| Formula | Symmetry | Case | Method | Remark | Result | experimental value |
|---|---|---|---|---|---|---|
| rock salt titanium nitride | Fm-3m, cubic | uniaxial ε_[001] = +2%, ε_⊥ = 0 | DFT-PBE | without LO-TO splitting | top zone-centre optical mode 503 1/cm | - |
| In4NPAs2 | R3m, rhombohedral | - | PBE+D3 | - | electronic density of states near the Fermi level (within about 0.2 eV) 0.087 states/eV per atom | - |
| SrCaZr2O6 | Cmmm | on the lattice of BaCaZr2O6 | DFT-r2SCAN | - | average nearest-neighbor distance 2.204 Å; mean distance d_avg of the 8 nearest atoms from the Sr site 2.762 Å | - |
| Na4BaGdSi8 | Ima2, orthorhombic | - | PBE+U | - | ΔH_f -0.1 eV per atom | - |
| NbSi5C6 | P3m1 | +0.8% biaxial strain in the (0001) plane | PET-OMat-S (machine-learned potential) | - | strain energy 1.921 meV/atom; mean biaxial stress (tension positive) 3.413 GPa | - |
| MgAgAs-type TiPtGe | - | ε_biax = -0.8% in the (001) plane | GLLB-SC | - | harmonic average of the effective mass of holes over crystal directions 0.624 m_e | - |
| TlLi3H8N4 | I-4 | - | DFT (LDA) | - | harmonic average of the effective mass of holes over crystal directions 2.666 m_e | - |
| MgZnO2 | R-3m, rhombohedral | - | TPSS | - | calculated band-gap energy 2.7 eV | MgZnO2 (alloy, P63mc): band gap = 4.5 eV (film) |